First-principles data

Compound	Space group	Case	Theory	Remark	Result	lab value
gallium(II) sulfide	-	2D slab, two monolayers in the same orientation, sulfur above sulfur	HSE06@PBE	-	computed bandgap energy 3.01 eV	-
TiCoPtAl	Pmmm	-	r²SCAN	-	V/N 13.7 Å3/atom	-
TaWSi2C4	P2221	(2,2) superlattice	GGA-PBEsol	-	formation energy from the elements 0.30 eV/atom	-
MgInNb6	P-4m2	(2,2) superlattice	LAK	doubtful: it includes the strain energy of another functional's geometry	formation energy from the elements 0.13 eV/atom	-
LaScAg2O4	P2/c	(2,2) superlattice	r²SCAN	-	crystal density 5.850 g/cm^3; mean distance to the closest neighbouring atom 2.106 Å; a 6.500 Å; lattice parameter b 7.083 Å; lattice parameter c 6.003 Å; ∠(a, c) of the conventional cell 107.8 °	-
BiSbTe3	-	sheet, two layers, parallel, Te over Sb	PBE+D3(BJ)	-	adhesion energy between the two layers 0.385 J m⁻²	-
ZrS2	-	sheet	PBE+D3(BJ)	-	formation energy from the elements -1.59 eV/atom	-
GeSb2S4	-	2D slab, two monolayers in the same orientation, sulfur above sulfur	rev-vdW-DF2	-	a 3.842 Å; mean distance to the closest neighbouring atom 2.656 Å; geometric thickness (center to center of the outermost atoms) 23.66 Å; center-to-center interlayer distance 13.60 Å	-
Zr2CoP	P21/m	-	GGA-PBE	-	a 5.264 Å; lattice parameter b 3.644 Å; lattice parameter c 7.426 Å; crystal density 6.772 g/cm^3; mean distance to the closest neighbouring atom 2.488 Å; ∠(a, c) of the conventional cell 110.3 °	-
Hf4CN	Cmmm	1 + 1 superlattice	GGA-PBE	-	crystal density 12.86 g/cm^3; mean distance to the closest neighbouring atom 2.253 Å; a 7.597 Å; lattice parameter b 7.613 Å; lattice parameter c 3.305 Å; mean interatomic distance between nitrogen and its 6 nearest neighbouring atoms 2.258 Å	-
CdInAlS4	-	2D slab	r2SCAN+rVV10	-	computed bandgap energy 1.55 eV	-
InGaSSe	-	2D slab, two stacked monolayers, same orientation, selenium over hollow sites	revPBE+D3(BJ)	-	ionisation energy 5.73 eV	-
rock-salt cesium chloride	-	-	GGA-PBE	-	V/N 44.1 Å3/atom	volume 43.24 Å³/atom (diffraction)
Sb2Se2Te	-	2D slab	PBE+D3(BJ)	-	computed lowest direct bandgap 0.974 eV	-
ScNbSi2	Pmn21	-	GGA-PBE	-	crystal density 4.860 g/cm^3; mean distance to the closest neighbouring atom 2.540 Å; a 3.685 Å; lattice parameter b 6.955 Å; lattice parameter c 5.174 Å; mean interatomic distance between niobium and its 7 nearest neighbouring atoms 2.694 Å	-
MoS2	-	sheet, two layers, turned 180°, S over Mo	vdW-DF-cx	-	EA 4.23 eV	-